DFT results

With r2SCAN, we obtain for Ag2As2S3TeSe2 in Cm, monoclinic (remark: doubtful: it includes the strain energy of another functional's geometry) a formation energy of 0.00 eV per atom. With PBE, we obtain for Fe2O3 in R-3c a volume of 8.9 Å³ per atom. As measured, it has a volume of 10.06 Å³/atom (diffraction). With PBEsol, we obtain for the CoFe(10-10) surface in R-3m, rhombohedral (5.0 Å thick film) a work function of 4.61 eV. Calculations on the (11-20) surface of Pb5SeTe4 in R-3m (6.8 Å film) with PBEsol (remark: doubtful) yield a work function of 4.45 eV. Calculations on the (110) surface of L10 CoPt in P4/mmm (9.5 Å film) with PET-OMat-S (machine-learned potential) yield a surface energy of 2.18 J/m². With PBEsol, we obtain for a film, in (001) orientation, of IrO2 (~10 Å thick, outermost Ir replaced by Sn) a calculated band gap of 0.00 eV. Calculations on ordered In0.5Ga0.5Se in P-3m1, trigonal with MACE-MPA-0+D3(BJ) (machine-learned potential) (remark: without LO-TO splitting) yield a highest zone-center phonon of 260 cm⁻¹. Calculations on Cs substituting for Ba (site 2 of 3) in Ba3Si4 in P42/mnm (1 in 12) with r2SCAN (remark: doubtful) yield a net spin moment of the cell of 0.800 μB and a largest spin moment on one atom of 0.051 μB. With HSE06@PBE, we obtain for GeBi2Te4 in R-3m, rhombohedral a calculated widest gap near the Fermi level of 0.874 eV and a calculated gap between filled and empty levels of 0.874 eV. When it is measured, the band gap is 0.2 eV. With PBEsol, we obtain for a neutral W vacancy in a sheet of WSeTe (36-atom cell) (remark: doubtful) a work function of 4.87 eV. With CHGNet 0.3.0 (machine-learned potential), we obtain for the (111) surface of L12 Pd3Sn in Pm-3m (11.5 Å film) a surface energy of 0.64 J/m². With PBE+D3(BJ), we obtain for carbon at the nitrogen position (CN) in cubic spinel Ge3N4 (substitution level 1/16) (remark: doubtful: it includes the strain energy of another functional's geometry) a substitution energy of 3.19 eV.